| Formula | Symmetry | System | Method | WF [eV] | experiment |
|---|---|---|---|---|---|
| nickel monogermanide | - | thin (001)-oriented layer, approx. thickness 9 Å, Al instead of the outermost Ge | DFT-PBE | 4.01 | - |
| PdSn4 | Ccce, No. 68 | (110) surface plane, 5.6 Å thick film | DFT-r2SCAN | 4.50 | - |
| Mo | Im-3m | (110) surface, 6.6 Å film | DFT (LDA) | 4.96 | work function 4.95 eV ((110) face) |
| VWSi4 | C2/m, No. 12 | (110) surface plane, 5.9 Å thick film | DFT-r2SCAN | 4.97 | - |
| MgGeN2 | R-3m | (10-10) surface, 4.3 Å film | DFT-PBEsol | 4.82 | - |
| B20 nickel monosilicide | - | (110) surface plane, 9.5 Å thick film | DFT-r2SCAN | 4.84 | NiSi (Pnma): work function 4.82 eV |
| GaAlSb2 | R3m, No. 160 | (11-20) surface plane, 6.5 Å thick film | DFT-PBEsol | 4.82 | - |
| Ni | Fm-3m | (001) surface, 3.5 Å film | DFT-PBEsol | 5.15 | work function 5.22 eV ((001) face) |